Computed values

Within rev-vdW-DF2, Te-I (NSP calculation) is found to have a mean atomic volume of 33 A^3/atom. As measured, Te (P3221) has a volume of 33.77 Å³/atom (diffraction).
Within DFT (r2SCAN), an intermetallic NbAu(001) slab [#129] is found to have a surface energy γ of 1.6 J/m2.
The (101) face of CaTcO3 (calcium technetium oxide) [#62] was studied in DFT (r2SCAN) (remark: may be polar), where its surface energy γ equals 1.5 J/m2.
Within DFT (r2SCAN), VMnB3 [Cmcm] is found to have a mean atomic volume of 8 A^3/atom.
La3SbTe2 [#71] was studied in DFT (r2SCAN), where its formation energy per atom equals -1.8 eV/atom.
intermetallic Fe2Co3 [#139] was studied in OFR2, where its mean atomic volume equals 11 A^3/atom.
CdIn2SnAs4 (cadmium indium tin arsenide) [#121] was studied in DFT (r2SCAN), where its B_0 equals 56 GPa.
intermetallic CaCu5 [#191] was studied in DFT (r2SCAN), where its net spin moment equals 0.0 μB per atom.